DFT results

GGA-PBEsol gives triclinic ordered In0.6Al0.4As0.8Sb0.1P0.1 in P1, #1 a formation energy from the elements of -0.3 eV/atom.
r²SCAN gives the (10-10) surface of wurtzite ZnS in P63mc (6.6 Å film) an average nearest-neighbor distance ⟨dNN⟩ of 2.249 Å, a slab thickness between the outermost nuclei of 4.726 Å and a shortest interatomic distance d_min of 2.211 Å.
GGA-PBEsol predicts that a neutral missing tin atom in orthorhombic ordered Sn0.5Si0.5O2 in Cmmm, #65 (24 atoms per supercell) (remark: doubtful: the moment doesn't fit the electron count, so bands are partly filled on this k-mesh) has a total spin magnetic moment of the cell of 1.345 Bohr magnetons and a maximum atom-resolved spin moment of 0.179 Bohr magnetons.
EAM (force field) predicts that the (110) surface of CoNi2Cu in P4mm (7.1 Å film) has a γ_surf of 1.8 J m⁻².
LDA predicts that trigonal ordered Mg0.25Cd0.25Zn0.5O in P3m1, #156 has a calculated band gap of 0.6 eV.
r²SCAN gives cubic ordered Sn0.375Si0.125Ge0.5 in P-43m, #215 a bulk modulus B of 60 GPa.
GGA-PBEsol gives monoclinic ordered Mg0.25Zn0.75O in Cm, #8 a formation energy from the elements of -1.8 eV/atom.
r²SCAN predicts that a substitutional lead impurity at the bismuth site in a sheet of BiSbSeTe2 (site fraction 1/4) (remark: doubtful) has a total spin magnetic moment of the cell of 0.982 Bohr magnetons.
r²SCAN gives the (100) face of orthorhombic TiIrSi2 in Pmn2_1, #31 (5.9 Å thick) (remark: doubtful: it includes the strain energy of another functional's geometry) a γ_surf of 1.5 J m⁻².
LDA gives rhombohedral ordered In0.5Ga0.5Se in R3m, #160 a mean atomic volume of 26 A^3/atom.
GGA-PBEsol gives the (110) face of tetragonal WCoCuAl in P4mm, #99 (3.9 Å thick) an average nearest-neighbor distance ⟨dNN⟩ of 2.396 Å, a slab thickness between the outermost nuclei of 3.079 Å and a shortest interatomic distance d_min of 2.349 Å.
GGA-PBEsol predicts that the (001) face of tetragonal LiInO2 (4.6 Å thick) has a calculated lowest direct bandgap of 1.065 eV.
LDA predicts that the (100) surface of rutile SnO2 in P42/mnm (9.5 Å film) has an E_vac − E_VBM of 8.2 eV. In the lab, SnO2 (rutile, P42/mnm) shows an ionisation energy of 8.5 eV.
RPBE predicts that SrCo2As2 in I4/mmm has an electronic density of states near the Fermi level (within about 0.2 eV) of 0.654 states/eV per atom, a spin polarization around the Fermi energy of 27.16 % and a maximum atom-resolved spin moment of 0.517 Bohr magnetons.
r2SCAN+rVV10 predicts that a substitutional bismuth impurity at the tellurium site (site 2 of 4) in orthorhombic Sb2Te3 in Immm, #71 (x_Bi = 8.33%) has an electronic density of states near the Fermi level (within about 0.4 eV) of 0.564 states/eV per atom.
PBE0 gives chalcopyrite MgSnAs2 a calculated width of the largest electronic gap close to EF of 2.014 eV and a calculated energy separation between the highest filled and lowest empty states of 2.014 eV.
LDA predicts that monoclinic Ta4NbMoC6 in Cm, #8 has a formation energy from the elements of -0.5 eV/atom.
GGA-PBEsol predicts that a neutral missing hafnium atom (site 2 of 2) in monoclinic ordered HfTa1.5Nb0.5C3 in Pm, #6 (24-site supercell, all Δμ = 0 relative to the elemental phases) has an E_form of 6.6 eV.
MACE-MPA-0 (machine-learned potential) predicts that the (010) surface of PdIn2 in I4/mmm (7.3 Å film) has a γ_surf of 0.5 J m⁻².
PBE0 gives rhombohedral ordered GaP0.6As0.4 in R3m, #160 a calculated lowest direct bandgap of 2.393 eV. When GaP0.6As0.4 (alloy, F-43m) is measured, the smallest direct gap is 2.16 eV (polycrystal, 1e+17 carriers per cm³, 300 K, electroreflectance).
GGA-PBEsol predicts that a neutral missing phosphorus atom (site 2 of 2) in hexagonal TiP in P6_3/mmc, #194 (32 atoms per supercell) has an electronic density of states near the Fermi level (within about 0.4 eV) of 0.542 states/eV per atom.
PET-OMat-S (machine-learned potential) predicts that the (010) surface of Cs2Rb in Fmmm (15.1 Å film) has a γ_surf of 0.0 J m⁻².
vdW-DF-cx predicts that TaZrS4 in P2/m has a mean atomic volume of 20 A^3/atom.
SevenNet-l3i5 (machine-learned potential) gives tetragonal ordered Mg0.5Cd0.5S in P4/mmm, #123 a mean atomic volume of 20 A^3/atom.
GGA-PBE gives the (100) surface of CoPt2Ni3 in C2/m (19.2 Å film) a total magnetic moment per atom of 0.8 Bohr magnetons per atom.
r²SCAN gives the (001) face of scheelite ZrGeO4 (10.5 Å thick) a calculated band gap of 4.4 eV.
LDA predicts that In4Al2N4AsP in Cm has an excess enthalpy over a mechanical mixture of Cm In2AlN2P and Cm In2AlN2As of 2.202 meV atom⁻¹.
GGA-PBEsol gives a neutral Se vacancy (site 3 of 3) in WMoSe3Te in P3m1 (24-atom cell, from the pure elements) (remark: doubtful: it includes the strain energy of another functional's geometry) an E_form of 3.3 eV.
PET-OMat-S (machine-learned potential) predicts that monoclinic Au2Cu5 in C2/m, #12 has a mean atomic volume of 14 A^3/atom.
HSE gives S substituting for N in AgNO2 in Imm2 (1 in 8) a calculated width of the largest electronic gap close to EF of 1.901 eV, a calculated energy separation between the highest filled and lowest empty states of 1.901 eV, a total spin magnetic moment of the cell of 1 Bohr magnetons and a maximum atom-resolved spin moment of 0.323 Bohr magnetons.
r²SCAN gives C substituting for N in CaN2 in I4/mmm (1 in 16) a lattice parameter along the a axis of 3.596 Å, a unit-cell edge length c of 5.991 Å, a d_avg (doped site to nearest atom) of 1.205 Å and a ΔV_atom/V_atom of 1.422 %.
r²SCAN predicts that trigonal SnGe2SeTe2 in P3m1, #156 (remark: doubtful: the k-points may have missed a band edge, or a crossing of bands) has a calculated width of the largest electronic gap close to EF of 0.676 eV and a calculated energy separation between the highest filled and lowest empty states of 0.676 eV.